First-principles data

orthorhombic InLiS2 by HSE06 => calculated band gap E_g 3.36 eV; vs expt.: band gap = 3.57 eV (orthorhombic wurtzite-type (beta-NaFeO2 type), single crystal, 300 K, optical absorption edge)
zircon O4ScV by DD-RSH-CAM => calculated band gap E_g 5.45 eV; vs expt.: optical gap = 3.49 eV (77 K, lowest band of the luminescence excitation spectrum)
AgBSe2 [I-42d] by r²SCANh => calculated band gap E_g 2.69 eV
trigonal S3Sc2Y [#164] by r2SCAN => calculated band gap E_g 0.00 eV
LuYO2(O2) [Cm] by HSE06 => calculated band gap E_g 5.76 eV
stillwellite-type BGeO5Pr [#144] by HSE06 (remark: 4f levels left out) => calculated band gap E_g 6.06 eV
orthorhombic O8Sr2Ti3 [#65] by G0W0 with spin-orbit coupling => calculated band gap E_g 3.20 eV
monoclinic Ge3O8Sr2 [#12] by HSE06 => calculated band gap E_g 4.72 eV
orthorhombic N6Ti3W [#36] by G0W0 with spin-orbit coupling => calculated band gap E_g 1.64 eV
rhombohedral AsHgP [#160] by HSE06 => calculated band gap E_g 0.87 eV
beta-BiNbO4 by HSE06 => calculated band gap E_g 3.83 eV; vs expt.: band gap = 3.36 eV (powder, diffuse reflectance)
monoclinic Ag2RbSc3Te6 [#12] by r2SCAN => calculated band gap E_g 0.66 eV
MgHgZn2Se4 [I-42m] by DD-RSH-CAM with spin-orbit coupling => calculated band gap E_g 2.34 eV
rhombohedral La7Nb3O30W4 [#146] by HSE06 => calculated band gap E_g 4.94 eV
AlPSe2S2 [P1], no spin by r²SCAN+rVV10 => calculated band gap E_g 2.25 eV
rhombohedral O12WY6 [#148] by G0W0 with spin-orbit coupling => calculated band gap E_g 5.08 eV
orthorhombic AgGaTe3Zn [#20] by DD-r²SCANH with spin-orbit coupling => calculated band gap E_g 1.25 eV
orthorhombic Ga2O5Zn2 [#63] by r2SCAN => calculated band gap E_g 1.59 eV
scheelite-type BaO4W by HSE06 => calculated band gap E_g 6.34 eV
γ-Cu3S3Sb by HSE06 => calculated band gap E_g 1.87 eV; vs expt.: Cu3S3Sb (I-43m): band gap = 1.0 eV (approximate)
cubic AcSb [#225] by HSE06 => calculated band gap E_g 0.14 eV
rhombohedral CMgN2 [#166] by DD-RSH-CAM => calculated band gap E_g 6.69 eV
Al2(SeO4)3 [R-3] by DD-RSH-CAM with spin-orbit coupling => calculated band gap E_g 8.64 eV
π-BErO3 by r²SCANh (remark: 4f levels left out) => calculated band gap E_g 7.17 eV
trigonal Br6FeIr [#163] by HSE06 => calculated band gap E_g 1.94 eV
rhombohedral AsInTeZn [#160] by HSEsol => calculated band gap E_g 0.97 eV
rhombohedral Nb7O21Sr6 [#148] by r²SCAN+rVV10 => calculated band gap E_g 0.00 eV
tetragonal CaP2Pd2 [#139] by r2SCAN => calculated band gap E_g 0.00 eV; vs expt.: band gap = 0 eV (ThCr2Si2 type, a metal, no gap)
tetragonal AgCuSe4SnZn [#82] by HSE06 => calculated band gap E_g 0.77 eV; vs expt.: AgCuSe4SnZn (alloy, I-4): band gap = 1.12 eV (film)
orthorhombic Mg2O4Pb [#55] by HSE06 => calculated band gap E_g 2.67 eV
andalusite (Al2O5Si) by HSE06 => calculated band gap E_g 6.86 eV; vs expt.: band gap = 9.2 eV (andalusite, 300 K, normal-incidence specular reflectance)
tetragonal CaF6Mg2 [#136] by GW (G0W0@r²SCAN) => calculated band gap E_g 11.99 eV